Computed values

According to PET-OMAD-S (machine-learned potential), AgAl₅Cu₄ (P4/mmm, tetragonal) has a V/N of 13.6 A^3/atom.
At the PBEsol+U+SOC level, CaSnCl6 (P312) shows a computed direct gap Eg,dir of 2.516 eV.
At the SevenNet-0 (machine-learned potential) level, Hf2SnGeO8 (Imm2) shows a V/N of 12.0 A^3/atom.
According to LDA+SOC, Ge₂Mn₂Yb (I4/mmm, tetragonal) (+0.8% biaxial strain in the (001) plane) (remark: not the ground state; 4f moments left out) has an electronic DOS in a window of about ±0.2 eV centered on the Fermi energy of 0.766 states/eV per atom, a maximum atom-resolved spin moment of 2.359 μB and a largest single-atom μ_orb (magnitude) of 0.023 μB. Experimentally, Ge2Mn2Yb (I4/mmm) has an ordered moment of 3.03 μB (for Mn, at 10 K, by neutron diffraction, on a powder).
According to r²SCAN, La3Ni2Sn7 (Cmmm) (-2.4% uniaxial strain along [010]) has a V/N of 24.5 A^3/atom.
According to r²SCAN, GeLa₂Ru₄Sb₃ (P-4m2, tetragonal) (on the lattice of La2Ni4GeSb3) has a mean NN distance of 2.672 angstrom and a mean distance between the Ru site and its first-shell neighbors of 2.529 angstrom.
At the N12 level, B20 CrGe (P213) (-0.75% uniaxial strain along [111]) shows a net spin moment of 0.33 μ_B/atom.
According to HSE06, Al₃PtW₂ (R-3m, rhombohedral) (on the lattice of Ta2PtAl3) has a computed E_gap of 0.00 eV.
According to LDA, Y2MnS4 (Fd-3m) (+3% uniaxial strain along [001]) has a directionally averaged hole effective mass (harmonic mean) of 0.345 m0, a maximum atom-resolved spin moment of 4.026 μB, a magnetocrystalline anisotropy energy (MAE, easy axis positive) of -0.001 meV atom⁻¹, a magnetocrystalline anisotropy constant K (K > 0 for an easy axis) of -0.005 MJ/m³, an orbital magnetic moment of the most magnetic element of 0.006 μB and a strain energy per atom of 3.707 meV atom⁻¹.
At the PBEsol level, MgTi4N5 (Immm) shows a computed E_gap of 0.00 eV.
At the PBEsol+DMFT level, BaO₆Rh₂ (P-31m, trigonal) shows a maximum long-time d-shell magnetic moment in the paramagnetic phase of 0.168 μB, a maximum short-time (τ = 0) d-shell moment of 1.470 μB and a quasiparticle mass enhancement 1/Z of 1.140.
According to HSE06, CoCuIn (I4mm) (at 8 GPa) has a V/N of 13.2 A^3/atom.
At the WC level, AuFe₈ (Immm, orthorhombic) (spins ferromagnetic) shows a net spin moment of 2.18 μ_B/atom.
According to LDA, FeBr₃ (iron tribromide) (R-3, rhombohedral) (at 0.5 GPa) has a net spin moment of 0.00 μ_B/atom.
At the PBEsol level, KO₂Y (P6₃/mmc, hexagonal) (at 10 GPa) shows a shear modulus (VRH average) of 65.96 GPa, a Young's modulus (Voigt–Reuss–Hill average) of 169.5 GPa, an elastic constant C11 of 251.5 GPa, an elastic constant C12 of 94.81 GPa and an elastic constant C13 of 74.73 GPa.
According to revTPSS, BaBi₂Zn₂ (I4/mmm, tetragonal) (+1.5% uniaxial strain along [110]) has a computed E_gap of 0.00 eV.
According to HSE12, BiO₆Pb₂Sc (R-3, rhombohedral) (+1.5% uniaxial strain along [0001], other dimensions held) has a computed direct gap Eg,dir of 3.142 eV.
According to OFR2, Ba2ScAl3O8 (P3) has a computed E_gap of 3.72 eV.
According to MACE-MPA-0 (machine-learned potential), AgAl₅Ti₄ (P4/mmm, tetragonal) has an elastic constant C44 of 71.25 GPa, a ν (Hill average) of 0.291, a polycrystalline P-wave velocity of 6.624 km s⁻¹, a S-wave velocity of the polycrystalline material of 3.595 km s⁻¹ and a Debye temperature from elastic constants of 472.6 K.
At the PBEsol level, CsAu (Pm-3m) shows a computed E_gap of 0.77 eV. When it is measured, the optical gap is 2.6 eV (CsCl type, 298 K).
According to PBEsol, CdCu₂GeSe₂Te₂ (P1, triclinic) (P1 order with 50% unlike pairs) has a V/N of 25.5 A^3/atom.
According to LDA, C₂GeSi₃ (Cm, monoclinic) (-0.75% biaxial strain in the (001) plane) has a V/N of 12.7 A^3/atom.
At the r2SCAN-L level, Fe₂Ir₇ (P-31m, trigonal) (remark: not the ground state) shows an electronic DOS in a window of about ±0.2 eV centered on the Fermi energy of 1.079 states/eV per atom, a degree of spin polarisation around EF of 5.19 % and a maximum atom-resolved spin moment of 2.563 μB.
At the PBEsol level, O₁₂WY₆ (R-3, rhombohedral) (at 12 GPa) shows an onset of the high-absorption region (α ≥ 10/μm) of 3.666 eV, a R(589 nm) of 16.18 %, a n at 589 nm of 2.346, an extinction coefficient k at 589 nm of 0.000, a n at 193 nm of 2.505 and an extinction coefficient k at 193 nm of 0.682.
At the r²SCAN level, Cd6TiO8 (Fm-3m) (at 6 GPa) shows an average electron effective mass of 0.23 m0.
At the r²SCAN level, Al₅AsN₂P₂ (I-4m2, tetragonal) shows an electronic DOS in a window of about ±0.2 eV centered on the Fermi energy of 0.038 states/eV per atom.
According to r²SCAN, BaCaO₇V₂ (C2, monoclinic) has a computed E_gap of 3.73 eV.
According to LDA, Mo₂NbS₃Se₃ (P3m1, trigonal) has an electronic DOS in a window of about ±0.2 eV centered on the Fermi energy of 0.314 states/eV per atom.
At the PBEsol level, Cu₆Fe₂S₈Zr (P-4m2, tetragonal) (remark: not the ground state) shows a V/N of 17.1 A^3/atom.
At the PET-OMat-S (machine-learned potential) level, Hf₃NbZn₈ (P3m1, trigonal) (remark: without LO-TO splitting) shows a highest Γ-point phonon frequency of 275 cm-1.
According to PET-OMat-S (machine-learned potential), AlMn₂Pt₃ (P4mm, tetragonal) has a lowest optical-branch frequency at the BZ center (negative for an imaginary mode) of 66.99 cm-1.
According to PBEsol+DMFT, MnPb₄ (Fmmm, orthorhombic) (+2% biaxial strain in the (001) plane) (remark: not the ground state) has a maximum long-time d-shell magnetic moment in the paramagnetic phase of 3.582 μB and a maximum short-time (τ = 0) d-shell moment of 3.708 μB.